Simulation summary

According to PBEsol, L10 PtCo (spiral magnetic structure, 120° turn angle) has a total magnetic moment per atom of 0.00 μB/atom. In the lab, PtCo (P4/mmm) shows a net moment of 1.2 μB/atom.

According to HSE06, Cu2Ni2CoRh in Cm, #8 has a total magnetic moment per atom of 0.77 μB/atom.

According to AM05, VPd3 in Pm-3m has a total magnetic moment per atom of 0.31 μB/atom.

According to PBEsol, MnRb2Br4 in Fmmm, #69 (uniaxial strain ∥ [001]: +1%) has a total magnetic moment per atom of 0.00 μB/atom.

At the HSE06 level, CoPrSi in P4/nmm, #129 (remark: doubtful: the cells may be in different spin or electronic states, so their differences needn't come from the stated change) shows a total magnetic moment per atom of 0.80 μB/atom.

According to HSE06, FePbTeO6 in P312 has a total magnetic moment per atom of 0.22 μB/atom.

At the PBEsol level, Co6NiTi in I4/mmm, #139 shows a total magnetic moment per atom of 1.01 μB/atom.

At the HSE06 level, LaFe2Pb in P63/mmc shows a total magnetic moment per atom of 1.19 μB/atom.

At the PBEsol+SOC level, B2 iron monoaluminide shows a total magnetic moment per atom of 0.33 μB/atom.

According to LDA, Co3RhC in Pm-3m, #221 has a total magnetic moment per atom of 0.86 μB/atom.

According to N12, VZnO3 in R-3, #148 has a total magnetic moment per atom of 0.20 μB/atom.

At the r²SCAN level, Mn2AgSnSe4 in I-42m (remark: doubtful) shows a total magnetic moment per atom of 0.00 μB/atom.

According to r²SCAN, Au5MnSb in P4/mmm, #123 has a total magnetic moment per atom of 0.66 μB/atom.

According to OFR2, Ni4CoSr in P-6m2, #187 (at the lattice parameters of SrPtNi4) has a total magnetic moment per atom of 0.62 μB/atom.

According to PBEsol, CoRuZrGe in P-43m, #215 has a total magnetic moment per atom of 0.19 μB/atom.

At the r²SCAN level, NiCo4 in Immm, #71 (under biaxial strain of +1.6% in the (100) plane, other dimensions fixed) shows a total magnetic moment per atom of 1.62 μB/atom.

At the r²SCAN level, PtCoFe9Mn in I4/mmm, #139 (ordered I4/mmm structure with 100% unlike-atom pairs) shows a total magnetic moment per atom of 2.53 μB/atom.

At the PBEsol level, Ag3Ni5 in Fmmm, #69 (uniaxial strain ∥ [100]: -3.6%) shows a total magnetic moment per atom of 0.25 μB/atom.

According to PBEsol, Al2CoPd6 in Fmmm, #69 (-1% equibiaxial strain in (001)) has a total magnetic moment per atom of 0.24 μB/atom.

At the r²SCAN level, NiVBaAs2 in I-4m2, #119 (uud state) shows a total magnetic moment per atom of 0.08 μB/atom.

At the HISS level, Ga2CoRh4Mg in P4/mmm, #123 (applied [001]–[110] shear of +3.6%) shows a total magnetic moment per atom of 0.40 μB/atom.

According to PBEsol, AlMn8 in I4/mmm, #139 has a total magnetic moment per atom of 0.57 μB/atom.

At the HSE06 level, VFeAs2 in Pmc21 shows a total magnetic moment per atom of 0.81 μB/atom.

According to PBEsol, Pt3WTi2 in P3m1, #156 (under 9 GPa) has a total magnetic moment per atom of 0.07 μB/atom.

According to r²SCAN, Ga2Co5Mn in I4/mmm, #139 has a total magnetic moment per atom of 1.30 μB/atom.

At the r²SCAN level, CoNiAl2 in Fm-3m (on the lattice of NiAgAl2) shows a total magnetic moment per atom of 0.35 μB/atom.

According to r²SCAN, Ni2Co2Fe3Mn in Amm2, #38 (under 5 GPa) has a total magnetic moment per atom of 1.99 μB/atom.

At the PBEsol level, CePt2Zn3 in P6/mmm (remark: doubtful) shows a total magnetic moment per atom of 0.10 μB/atom.

At the HSE06 level, LaErCu2Si2 in P-3m1 shows a total magnetic moment per atom of 0.51 μB/atom.

At the LDA level, Ni2CrHg5O8 in P4/mmm, #123 (remark: doubtful: the run may have ended in a false, metastable or unconverged electronic or spin state) shows a total magnetic moment per atom of 0.00 μB/atom.

At the r²SCAN level, CrFeRhGe in F-43m shows a total magnetic moment per atom of 0.77 μB/atom. In experiments on CrFeRhGe (alloy, Fm-3m), the saturation moment per atom is 0.725 μB (3 K, saturation magnetisation from M-H curve).

At the r²SCAN level, CoNi3Se4 in P-43m shows a total magnetic moment per atom of 0.18 μB/atom.